DFT results

| Formula | Space group | System | Theory | Remark | Result | experimental value |
|---|---|---|---|---|---|---|
| NaI | Fm-3m | - | DFT-PBE | - | V/N 34.8 Å³ per atom | volume = 33.90 Å³/atom (diffraction) |
| ZrS3 | P21/m | - | HSE06+D3 | - | lattice parameter a 5.053 Å; b 3.589 Å; unit-cell parameter c 8.788 Å; crystallographic angle β 97.11 ° | a = 5.111, b = 3.618, c = 8.973 Å (powder XRD at room temperature, on the paper's own axes) |
| Co2B | I4/mcm | - | HSEsol | - | spin moment per Co atom 1.62 μ_B | ordered moment = 0.764 μB (for Co, saturation magnetization) |
| K2S | Fm-3m | - | HSE06+D3 | - | theoretical lowest direct bandgap 3.76 eV | - |
| Heusler Ni2VSn | Fm-3m | - | PBE0 | in its own antiferromagnetic order | net magnetic moment μ 0.00 μB/atom | - |
| Tl2SnS3 | C2/m | geometry optimized at the r²SCAN+rVV10 level | HISS | - | theoretical lowest direct bandgap 1.75 eV | band gap = 1.44 eV (monoclinic) |
| cotunnite-type CaH2 | Pnma | - | BLYP | - | formation energy -0.61 eV/atom | formation enthalpy = -186.2 kJ/mol (298 K) |
| K2Au2SnS4 | P-1 | - | B3LYP | - | theoretical lowest direct bandgap 3.55 eV | - |
| rock-salt SrTe | Fm-3m | - | LAK | - | formation energy -1.90 eV/atom | - |
| rock-salt EuTe | - | - | DFT-PBE | - | bulk modulus B_0 34 GPa | bulk modulus = 40 GPa (298 K) |
| braunite (Mn7SiO12) | - | - | rev-vdW-DF2 | - | lattice parameter a 9.465 Å; unit-cell parameter c 18.621 Å | a = 9.408, c = 18.668 Å (diffraction) |
| CrVO4-type InVO4 | - | - | r2SCAN0 | - | elastic stiffness c33 163 GPa; elastic stiffness c44 54.0 GPa; elastic stiffness c66 39.9 GPa | - |